{"compound": "Ga2Au2SSe3", "space_group": "C2, No. 5", "method": "hybrid DFT (HSE06)", "calculated energy gap [eV]": 1.37}
{"compound": "Ge5SSe2Te2", "space_group": "R3m, No. 160", "method": "DFT (r2SCAN)", "remark": "doubtful: the gap is so narrow that the bands may be inverted", "hole conductivity effective mass (directional harmonic mean) [m₀]": 0.371}
{"compound": "beta-Sn", "method": "DFT (PBEsol)", "V/N [Å3/atom]": 26.9, "measured": "volume = 27.06 Å³/atom (298 K, diffraction)"}
{"compound": "BSi2P", "space_group": "I-42d, No. 122", "method": "DFT (LDA)", "calculated smallest valence-to-conduction band gap at the same k-point [eV]": 0.292}
{"compound": "TlKS", "space_group": "P21/m, No. 11", "method": "PBEsol+D3(BJ)", "hole conductivity effective mass (directional harmonic mean) [m₀]": 0.664}
{"compound": "Ag2KCs3Sb2", "space_group": "Pm, No. 6", "method": "DFT (PBEsol)", "remark": "doubtful", "mean clamped-ion dielectric constant": 7.277, "orientationally averaged refractive index in the long-wavelength limit": 2.697}
{"compound": "VTa2C3", "space_group": "P4/mmm, No. 123", "method": "DFT (PBEsol)", "minimum optical phonon frequency ω_min at the Γ point (imaginary modes negative) [cm-1]": 83.24}
{"compound": "Mo3W4", "space_group": "R-3m, No. 166", "method": "DFT (r2SCAN)", "DOS near E_F (about ±0.2 eV) [states/eV per atom]": 0.462}
{"compound": "CdNS3", "space_group": "R-3, No. 148", "method": "HISS", "DOS near E_F (about ±0.4 eV) [states/eV per atom]": 0.128}
{"compound": "Y2GeO5", "space_group": "Cmc21", "system": "+1% biaxial strain in the (001) plane", "method": "DFT (PBEsol)", "ε_s": 14.6}
{"compound": "SrCaGe2Se4", "space_group": "P2/m", "system": "-1.2% biaxial strain in the (001) plane", "method": "r²SCAN+rVV10", "E_strain [meV per atom]": 2.044, "average in-plane stress (tensile positive) [GPa]": -1.093}
{"compound": "Zn2AgNiSr", "space_group": "Cmcm, No. 63", "method": "DFT (r2SCAN)", "remark": "without LO-TO splitting", "highest optical phonon frequency at Γ [cm-1]": 217}